CuAlF₆ (P3̄, #147) / DFT (PBEsol) (remark: doubtful) / volume 11 Å³ per atom
Au₂SnS₂Se (Cmc2₁, #36) / DFT (PBEsol) / transverse elastic wave velocity in the polycrystal 0.985 km s⁻¹ / elastic Debye temperature θD 111.1 K
carbonyl sulphide (R3m, #160), pressurized to 6 GPa / HSE06+D3 / relative change in volume ΔV/V0 -31.99 %
NaZnP (P-6m2) / BEEF-vdW / theoretical smallest valence-to-conduction band gap at the same k-point 0.873 eV
TaNb₃Co₂Si₄ (C2, #5) / optB86b-vdW / density of states N(E) averaged over approximately EF ± 0.2 eV 0.639 states/eV per atom
C₇H₉N (Fdd2, #43) / PET-OMat-S+D3(BJ) (machine-learned potential) / volume 9 Å³ per atom; vs expt.: volume = 9.48 Å³/atom (120 K, diffraction)
NbRh₂ (Fd3̄m, #227), constrained to the NbCo₂ lattice / DFT (LDA) / density of states N(E) averaged over approximately EF ± 0.2 eV 1.098 states/eV per atom
In6TeSe2S3 (P3m1) / MACE-MPA-0+D3(BJ) (machine-learned potential) / ΔHf -0.5 eV atom⁻¹
Be₂Hf (P6/mmm, #191), +2.25% [112̄0] uniaxial strain / hybrid DFT (HSE06) / theoretical band gap Eg 0.0 eV
Hf₂Cu₂PbSiAs₂ (P4̄m2, #115) / PET-OMat-S (machine-learned potential) / bulk modulus B0 118 GPa
MnBi₂O₆ (P3̄1m, #162) / DFT (r2SCAN) (remark: not the ground state) / net magnetic moment μ 0.3 μ_B/atom
Mn4Se2STe (I-42m) / PET-OMat-S (machine-learned potential) (remark: not the ground state) / volume 26 Å³ per atom